1. Mn<sub>2</sub>CuGe (space group #123): HSE (remark: doubtful: it relaxed to a cell whose proportions differ from the given one's by over 8%) calculated energy band gap 0.00 eV
2. Y<sub>2</sub>TaNbO<sub>8</sub> (space group #5): HSE calculated energy band gap 5.26 eV
3. Ca2Co4B4ON (space group Cmmm), -2.4% uniaxial strain along [100]: GGA-PBEsol calculated energy band gap 0.00 eV
4. full-Heusler ScPd<sub>2</sub>Sn, ε_[001] = +2%, uniaxial: HSE calculated energy band gap 0.00 eV; vs expt.: unstrained ScPd2Sn (BiF3 type, Fm-3m): band gap = 0 eV (a metal, no gap)
5. CrAsS<sub>4</sub> (space group #12): HSE calculated energy band gap 0.00 eV
6. ordered Mo<sub>0.4</sub>W<sub>0.6</sub>C (space group #38): AM05 calculated energy band gap 0.00 eV
7. SrAg<sub>2</sub>SiS<sub>4</sub> (space group #23): HSE calculated energy band gap 1.71 eV; vs expt.: SrAg2SiS4 (tetragonal Ag2BaGeS4 type, I-42m): band gap = 2.08 eV (powder, diffuse reflectance)
8. TiCr<sub>2</sub> (space group #227), biaxially strained by -1.5% in the (001) plane: r²SCAN calculated energy band gap 0.00 eV